1. YRh$_{2}$GaSn in P4/nmm, no. 129: r2SCAN calculated energy band gap 0.0 eV
2. CaCrCl$_{6}$ in R$\bar{3}$, no. 148: PBEsol calculated energy band gap 0.0 eV
3. RbLiHgTe$_{2}$ in I$\bar{4}$m2, no. 119: LDA calculated energy band gap 0.6 eV
4. ZrSnTe$_{4}$ in Cmc2$_{1}$, no. 36, +0.75% uniaxial strain along [010]: B1WC calculated energy band gap 0.9 eV
5. AgGaS2 in P3m1, +3% uniaxial strain along [11-20]: GW (G0W0@HSE06) calculated energy band gap 1.7 eV; vs expt.: unstrained AgGaS2 (I-42d): band gap = 2.6 eV
6. OsTlCl$_{6}$ in R$\bar{3}$m, no. 166: GW (G0W0@r²SCAN) calculated energy band gap 2.2 eV
7. TiCo$_{3}$B$_{2}$ in P6/mmm, no. 191: HSE06 calculated energy band gap 0.0 eV
8. Ga$_{2}$Se$_{2}$Te in I4$_{1}$md, no. 109: PBEsol+D3 (remark: doubtful: the result may owe much to the strain of another method's geometry) calculated energy band gap 1.7 eV
9. Ga in Pm$\bar{3}$n, no. 223: SCAN calculated energy band gap 0.0 eV; vs expt.: Ga (Cmce): band gap = 0 eV (a metal, no gap)
10. Rh$_{3}$Ir$_{5}$ in I$\bar{4}$m2, no. 119: rMS-RPBEl calculated energy band gap 0.0 eV
11. Ca$_{2}$Au$_{3}$Ga in R$\bar{3}$m, no. 166: BEEF-vdW calculated energy band gap 0.0 eV
12. TlYbSe$_{2}$ in P6$_{3}$/mmc, no. 194, on the lattice of CsYbSe2: HSE06 (remark: 4f levels left out) calculated energy band gap 1.6 eV
13. Cu$_{2}$MnGeS$_{4}$ in I$\bar{4}$2m, no. 121: HSE03 calculated energy band gap 1.6 eV; vs expt.: Cu2MnGeS4 (Pmn21): band gap = 1.9 eV
14. PtPdCuGa in P4mm, no. 99: HSEsol calculated energy band gap 0.0 eV
15. C$_{12}$H$_{16}$CdN$_{2}$O$_{8}$ in C2/m, no. 12, at 6 GPa: rVV10 calculated energy band gap 2.7 eV
16. NaCaHfNbO$_{6}$ in F$\bar{4}$3m, no. 216: HSE06@PBE calculated energy band gap 4.4 eV